First-principles data

monoclinic MgSnO2 (Pm), neutral point defect V(O) (site 5 of 6), 24 atoms per supercell by rev-vdW-DF2 -> average nearest-neighbor outward relaxation at the defect site 0.001 Å, largest displacement of a host atom 0.479 Å
monoclinic YInF6 (C2) by DFT (LDA) -> calculated band-gap energy 4.08 eV
hexagonal TaInSe2 (P-6m2), (11-20) facet, 8.5 Å thick film by DFT-PBEsol (remark: doubtful) -> DOS near EF (about ±0.2 eV) 0.511 states/eV per atom
In4As3P (P-43m) by DFT-r2SCAN -> formation enthalpy -0.38 eV/atom
trigonal SrCaCu2Sb2 (P-3m1), point defect Pt(Cu), 1-in-8 replacement by DFT-PBEsol -> DOS near EF (about ±0.4 eV) 0.131 states/eV per atom
rhombohedral Sb2Te3 (R-3m), sheet, 1 monolayer by rSCAN -> ionization potential 5.05 eV
rhombohedral PbNi3SnS2 (R-3m), point defect Ga(Pb), 1-in-4 replacement by DFT-r2SCAN (remark: doubtful: it includes the strain energy of another functional's geometry) -> energy of substitution -0.10 eV
orthorhombic AgBiO2 (Pmc21) by DFT-PBE -> average electron effective mass 0.40 m0
monoclinic TlTiPSe5 (C2/m) by DFT-PBEsol (remark: doubtful: it includes the strain energy of another functional's geometry) -> formation enthalpy -0.52 eV/atom
In2GaAlN4 (P3m1), (11-20) surface, 8.4 Å film by DFT-PBE -> surface energy σ 1.23 J/m^2
MnGaGe (P4/nmm), (100) surface, 9.9 Å film by DFT-PBE -> total magnetic moment per atom 0.79 μB per atom
Mn (Fm-3m), (110) surface, 13.5 Å film by DFT-PBEsol (remark: doubtful) -> calculated band-gap energy 0.00 eV [experimental value: bulk Mn (β, P4132): band gap 0 eV (metallic, no gap)]
monoclinic W2S3Se (Cm), sheet, 1 monolayer by r2SCAN+rVV10 -> hole eff. mass (directional harmonic avg.) 0.427 m0
famatinite (Cu3SbS4) by DFT-r2SCAN -> DOS near EF (about ±0.4 eV) 0.272 states/eV per atom
tetragonal WGeSi (I4mm) by PET-MAD-S 1.6 (machine-learned potential) -> lowest q = 0 optical phonon frequency ν_opt (minus sign if imaginary) 188.3 cm⁻¹
pseudobrookite-type Ti3O5, (001) facet, 9.9 Å thick film by DFT-r2SCAN -> total magnetic moment per atom 0.08 μB per atom
Ti4HgPbC2 (P-6m2), neutral Hg-on-Pb antisite, 32-atom cell by DFT-PBE -> DOS near EF (about ±0.4 eV) 0.511 states/eV per atom
ZrTiGeSi3 (C2), (100) surface, 8.6 Å film by DFT-PBE -> DOS near EF (about ±0.2 eV) 0.447 states/eV per atom
triclinic InGaAl8As10 (P1), neutral point defect V(As) (site 8 of 10), 40 atoms per supercell by DFT-PBE (remark: doubtful) -> total spin magnetic moment of the cell 0.332 μB, maximum local spin moment 0.028 μB
orthorhombic Ni6CuIn3Au2 (Pmm2) by PET-OMat-S (machine-learned potential) -> bulk modulus B0 118 GPa
fluorite-type Al2Cu (Fm-3m) by PET-OMat-S (machine-learned potential) -> formation enthalpy -0.19 eV/atom [experimental value: Al2Cu (I4/mcm): formation enthalpy -9.75 kcal/mol (298 K)]
monoclinic Ga2S3 by DFT-PBEsol -> minimum interatomic distance 2.226 Å
corundum-type Ga2O3, (0001) facet, 6.7 Å thick film by DFT-PBEsol -> surface energy σ 1.02 J/m^2
3R-GaSe, sheet, N = 3 layers by rVV10 -> ionization potential 5.43 eV [experimental value: GaSe (P-6m2): ionisation energy 5.4 eV (ultraviolet photoemission in ultrahigh vacuum)]